cubic K3Sb: calculated and measured properties

Band gap: calculated: GW (G₀W₀@PBE) 1.44 eV; HSE06@PBE 1.45 eV; PBE+D3 0.80 eV; MS2 1.29 eV; PBEsol+D3 0.90 eV; LDA 0.96 eV; r2SCAN 1.33 eV; HSE06 1.47 eV; mBJ 2.08 eV; PBE 0.80 eV; PBEsol+D3(BJ) 1.11 eV; PBEsol 0.86 eV; GW (G₀W₀@PBEsol) 1.50 eV; GW (G₀W₀@LDA) 1.36 eV | measured: 1.4 eV (cubic, p-type photocathode)
Lattice constant a: calculated: PBE 8.502 Å; PBEsol 8.398 Å; r2SCAN 8.459 Å; LDA 8.19 Å | measured: 8.49 Å; 8.493 Å (powder)
Density: calculated: r2SCAN+rVV10 2.7 g/cm³; r2SCANh 2.64 g/cm³; PBE 2.54 g/cm³; LDA 2.89 g/cm³; r2SCAN 2.63 g/cm³; PBEsol 2.681 g/cm³ | measured: 2.59 g/cm³ (cubic, BiF3 type, X-ray density)
Volume: calculated: PET-OMAD-S (machine-learned potential) 36.8 Å³/atom; MS2 37.71 Å³/atom; MACE-MPA-0 (machine-learned potential) 37.46 Å³/atom; LDA 34.33 Å³/atom; r2SCAN 37.82 Å³/atom; SevenNet-l3i5+D3(BJ) (machine-learned potential) 37.15 Å³/atom; PBEsol 36.65 Å³/atom; PET-MAD-S 1.6 (machine-learned potential) 37.42 Å³/atom; SevenNet-l3i5 (machine-learned potential) 39.5 Å³/atom; PBEsol+D3(BJ) 33.65 Å³/atom; PBE 39.14 Å³/atom; the RPA on the volume (on r2SCAN's orbitals) 36.9 Å³/atom; r2SCAN+rVV10 36.81 Å³/atom; PBE+D4 38.38 Å³/atom | measured: 38.29 Å³/atom (diffraction)